We ran HISS on Al6C3N2 (R-3m) and found that its calculated widest gap near the Fermi level is 0.809 eV and its calculated gap between filled and empty levels is 0.809 eV.

We ran GW (G0W0@r2SCAN) on a substitutional Mn dopant in trigonal selenium (with 11.1% manganese) (remark: doubtful) and found that its calculated widest gap near the Fermi level is 0.632 eV and its calculated gap between filled and empty levels is 0.632 eV. In experiments on undoped Se (hexagonal selenium, P3121), the band gap is 1.8 eV (quoted experimental value).

When ordered Si0.5Ge0.5 (Pmma) is calculated with r2SCANh, the calculated widest gap near the Fermi level is 1.039 eV and the calculated gap between filled and empty levels is 1.039 eV. When Si0.5Ge0.5 (alloy, amorphous) is measured, the optical gap is 1.45 eV (film, hydrogenated a-Si,Ge:H, about 50 at.% Ge, glow discharge, Tauc plot).

When the neutral O vacancy in a sheet of VOF3 (vanadium oxytrifluoride) (40-atom supercell) is calculated with HISS (remark: doubtful), the calculated widest gap near the Fermi level is 3.208 eV.

When NaC2O2 (P21/c) is calculated with LAK, the calculated widest gap near the Fermi level is 3.046 eV and the calculated gap between filled and empty levels is 3.046 eV.

We ran DD-r2SCANH on a neutral Sr vacancy in SrCaPI (R3m) (28-atom cell) and found that its calculated widest gap near the Fermi level is 1.532 eV, its calculated gap between filled and empty levels is 1.081 eV, its net spin moment of the cell is 2 μB and its largest spin moment on one atom is 0.243 μB.

We ran revM11 on RbBrF2 (R-3m) and found that its calculated widest gap near the Fermi level is 9.911 eV and its calculated gap between filled and empty levels is 9.911 eV.

When Si substituting for Ga in a sheet of InGaSSe (1 in 9) is calculated with HSE03, the calculated widest gap near the Fermi level is 1.704 eV, the net spin moment of the cell is 1 μB and the largest spin moment on one atom is 0.052 μB.